{"formula": "lime (calcia)", "experiment": "C44 80.03 GPa (single crystal, 300 K, resonant ultrasound spectroscopy)", "xc": "PBE0", "elastic constant C33 [GPa]": 222, "elastic constant C44 [GPa]": 81.0, "elastic constant C66 [GPa]": 81.0}
{"formula": "O6 Rb1 Te2 Y1", "sg": "Pnma", "experiment": "a = 13.728, b = 6.041, c = 8.632 Å (298 K, diffraction, on the paper's own axes)", "xc": "PBEsol", "lattice constant a [Å]": 13.568, "lattice constant b [Å]": 6.057, "lattice constant c [Å]": 8.708}
{"formula": "trichromium silicide", "sg": "Pm-3n", "experiment": "C44 128.7 GPa (single crystal, ultrasonic wave speeds)", "xc": "revPBE", "elastic constant C33 [GPa]": 465, "elastic constant C44 [GPa]": 139, "elastic constant C66 [GPa]": 139}
{"formula": "Al1 C3 Ta4", "sg": "P6_3/mmc", "xc": "r2SCAN-L", "formation energy [eV per atom]": -0.52}
{"formula": "famatinite-type Cu3SbSe4", "xc": "HSE06+D3", "elastic constant C33 [GPa]": 92.7, "elastic constant C44 [GPa]": 37.9, "elastic constant C66 [GPa]": 39.1}
{"formula": "Heusler Ni2MnIn", "experiment": "volume 14.01 Å³/atom (diffraction)", "xc": "optB88-vdW", "volume [Å³ per atom]": 13.8}
{"formula": "β-silver(I) iodide", "case": "based on the r²SCAN-rVV10 crystal structure", "experiment": "band gap 2.8 eV", "xc": "G0W0 from r2SCAN", "calculated least direct gap [eV]": 2.97}
{"formula": "CdCl2-type nickel dichloride", "sg": "R-3m", "experiment": "band gap 4.7 eV (single crystal, 100 K, photoconductivity)", "xc": "HSE06", "calculated least direct gap [eV]": 4.36}
{"formula": "bismuthinite (bismuth trisulfide)", "xc": "vdW-DF-cx", "remark": "without LO-TO splitting", "highest zone-center phonon [cm⁻¹]": 289}
{"formula": "Bi1 Eu1 O9 W2", "sg": "Pnma", "experiment": "a = 32.295, b = 5.652, c = 3.985 Å (293 K, diffraction, on the paper's own axes)", "xc": "PBEsol", "lattice constant a [Å]": 32.511, "lattice constant b [Å]": 5.660, "lattice constant c [Å]": 3.943}
{"formula": "Ba1 O11 V6", "sg": "P6_3/mmc", "xc": "vdW-DF2", "volume [Å³ per atom]": 11.5}
{"formula": "Ag1 Zr2", "sg": "I4/mmm", "experiment": "a = 3.246, c = 12.004 Å (diffraction)", "xc": "BLYP", "lattice constant a [Å]": 3.303, "lattice constant c [Å]": 12.328}